crystal	symmetry	system	method	volume [Å³ per atom]	measured
BPO4	Cc	-	HSE06 hybrid DFT	10.9	BPO4 (P3121): volume 9.48 Å³/atom (diffraction)
Cs2Ag2HfTe4	P42/mcm	-	DFT (PBE)	38.4	-
monoclinic NaTl2VO4	P21/m	-	r2SCAN+rVV10	16.9	-
orthorhombic YTeI	Pmmn	-	rev-vdW-DF2	37.7	-
hexagonal Y3CoNi2Ga3	P-62m	spin-unpolarized	r2SCAN meta-GGA	17.6	-
CaO3(BrO3)	Cc	-	r2SCAN meta-GGA	15.0	-
orthorhombic SrRh2B2	Fddd	-	r2SCAN meta-GGA	15.1	volume 15.02 Å³/atom (diffraction)
NaZnSb	P4/nmm	-	r2SCAN meta-GGA	24.2	volume 24.61 Å³/atom (diffraction)
monoclinic CoCrF6	P21/c	-	r2SCAN+U	11.8	-
rhombohedral Th2Zn17	R-3m	-	r2SCAN meta-GGA	15.9	volume 16.35 Å³/atom (diffraction)
tetragonal HfMnRh2	P4/mmm	-	r2SCAN meta-GGA	15.6	-
TiFe6Ga6	Immm	-	r2SCAN meta-GGA	13.7	-
rhombohedral GaVO3	R-3	-	r2SCAN+rVV10	9.8	-
hexagonal Ca6Pt3Sn	P63mc	-	DFT (PBE)	26.3	-
orthorhombic Nd3GaO6	Cmc21	-	HSE06 hybrid DFT	14.9	volume 14.77 Å³/atom (diffraction)
triclinic Co2NbMoO8	P1	-	r2SCAN meta-GGA	12.1	-
orthorhombic BaGa2Se4	Cccm	-	r2SCAN meta-GGA	29.4	-
LiVO3	C2	-	r2SCAN+U	13.4	-
Cu2Fe3O5	C2/m	-	r2SCAN+U	11.2	-
tetragonal Cs2MoO2F4	I4/mmm	-	r2SCAN+rVV10	20.2	-
cubic cobalt(II) sulfide	F-43m	-	HSE06 hybrid DFT	19.3	CoS (P63/mmc): volume 12.66 Å³/atom (diffraction)
orthorhombic TiSnSb	Fddd	-	r2SCAN meta-GGA	21.8	volume 21.56 Å³/atom (diffraction)
triclinic VOIBr6	P-1	-	r2SCAN+D4	31.0	-
K4Ra2SnAs4	P63cm	-	r2SCAN+rVV10	35.9	-